Calculated properties

SiGeC₄As₈ [P-43m] was studied in GGA-PBE, where its density equals 1.198 g/cm³, its mean distance to the nearest neighbour equals 1.883 Å, its lattice constant a equals 10.12 Å and its mean distance from the As site to its first shell of neighbours equals 1.764 Å.

Within GGA-PBE, Zn₂Ta₂O₇ [Fd-3m] is found to have a hole mass (harmonic mean over directions) of 1.271 m_e, a shear modulus (Hill average) of 73.03 GPa, a Young's modulus (Hill average) of 187.5 GPa, an elastic constant C11 of 262.1 GPa and an elastic constant C12 of 85.52 GPa.

Within GGA-PBE, Nb₂ZrO₆ [Immm] (-2.25% isotropic strain within the (001) plane) is found to have a lattice constant a of 3.488 Å, a lattice constant b of 4.899 Å, a lattice constant c of 10.90 Å, a density of 6.652 g/cm³, a mean distance to the nearest neighbour of 2.140 Å and a shortest distance from O to its first shell of neighbours of 2.131 Å.

Within PBE+D3(BJ), Mo₄S₂Se₃Te₃ [P3m1] is found to have a volume of 20.6 Å³ per atom.

BaSrTi₂O₆ [R3m] (-3% isotropic strain within the (0001) plane) was studied in GGA-PBE, where its lattice constant a equals 5.488 Å, its lattice constant c equals 14.14 Å, its density equals 5.629 g/cm³, its mean distance to the nearest neighbour equals 2.051 Å, its shortest distance from Ti to its first shell of neighbours equals 1.882 Å and its longest distance from Ti to its first shell of neighbours equals 1.884 Å.

Within r2SCAN meta-GGA, Mg₂ZnO₃ [P-6m2] is found to have a formation energy of -2.47 eV per atom.

Within SevenNet-l3i5 (machine-learned potential), Pd₄GePb [P-6m2] is found to have a formation energy of -0.31 eV per atom.

Within AM05, SiGe [R3m] is found to have an electron effective mass of 0.26 electron masses.

Within GGA-PBEsol, a nanosheet of PbSn₃O₄ (remark: doubtful) is found to have an ionization energy of 4.67 eV.

SrFe₂SnO₆ [P4/mmm] was studied in GGA-PBE, where its density equals 6.058 g/cm³, its mean distance to the nearest neighbour equals 2.079 Å, its lattice constant a equals 3.840 Å, its lattice constant c equals 7.696 Å and its mean distance from the Sn site to its 12 nearest neighbours equals 2.707 Å.

Within GGA-PBE, Ta2NbCrN4 [P3m1] (remark: doubtful) is found to have a density of states within about 0.2 eV of the Fermi level of 0.537 states/eV per atom.

Hf₃NbO₈ [Pmm2] (-2.25% uniaxial deformation along [001]) was studied in optB88-vdW (remark: doubtful), where its density of states within about 0.4 eV of the Fermi level equals 0.306 states/eV per atom.

Al2SbAs [R3m] was studied in HSE06@PBE, where its computed smallest direct gap equals 0.958 eV.

InB₅N₆ [P-62m] was studied in PET-OMat-S+D3(BJ) (machine-learned potential), where its shear modulus (Hill average) equals 82.86 GPa, its Young's modulus (Hill average) equals 209.9 GPa, its elastic constant C11 equals 730.3 GPa, its elastic constant C12 equals 244.6 GPa, its elastic constant C13 equals 3.23 GPa and its elastic constant C33 equals 84.14 GPa.

Within GGA-PBE, LaZn₂Pt₃ [Cmmm] (+1.6% uniaxial deformation along [010], cell otherwise fixed) (remark: doubtful: the k-mesh, or the interpolation on it, may be too coarse) is found to have a density of states within about 0.2 eV of the Fermi level of 0.525 states/eV per atom.

Mn₂NiO₃ [P-3m1] (-2.4% uniaxial deformation along [0001], cell otherwise fixed) was studied in GGA-PBEsol, where its density of states within about 0.2 eV of the Fermi level equals 1.060 states/eV per atom, its spin polarisation near the Fermi level equals -32.48 %, its largest spin moment on one atom equals 3.968 μB and its uniaxial stress, positive in tension equals -5.606 GPa.

Within GGA-PBEsol, Zr₃Mo₃GaSn [R3] (+0.75% uniaxial deformation along [1-100]) is found to have a lattice constant c of 8.970 Å, a density of 8.660 g/cm³, a mean distance to the nearest neighbour of 2.648 Å, a shortest distance from Sn to its first shell of neighbours of 2.885 Å, a longest distance from Sn to its first shell of neighbours of 3.008 Å and a mean transverse strain of -0.281 %.

Within r2SCAN+rVV10, ScBN₂ [P-6m2] is found to have a density of 2.388 g/cm³, a mean distance to the nearest neighbour of 1.829 Å, a lattice constant a of 3.168 Å and a mean distance from the Sc site to its 3 nearest neighbours of 1.829 Å.

Within HSE06 hybrid DFT, a nanosheet of CuGaBr₄ is found to have a computed smallest direct gap of 1.916 eV.

FeSe [P63mc] was studied in rev-vdW-DF2, where its volume equals 16.2 Å³ per atom. Measurements on FeSe (P4/nmm) find a volume of 19.66 Å³/atom (295 K, diffraction).

Within BLYP+U, MnO [Pmc2₁] is found to have a computed band gap of 1.38 eV. As measured, MnO (Fm-3m) has a band gap of 3.6 eV (298 K).

FeCo2Ga [Cmmm] (+3% biaxial strain in the (001) plane) was studied in SevenNet-0 (machine-learned potential), where its volume equals 11.9 Å³ per atom. Experiment gives unstrained FeCo2Ga (Fm-3m) a volume of 11.80 Å³/atom (diffraction).

GaBP₂ [P-4m2] was studied in PET-MAD-S 1.6 (machine-learned potential), where its volume equals 15.6 Å³ per atom.

Within PET-OMat-S (machine-learned potential), CaCN2 [R-3m] (-2.4% uniaxial strain along [11-20]) is found to have a volume of 14.7 Å³ per atom. Experimentally, unstrained CaCN2 (R-3m) has a volume of 14.54 Å³/atom (diffraction).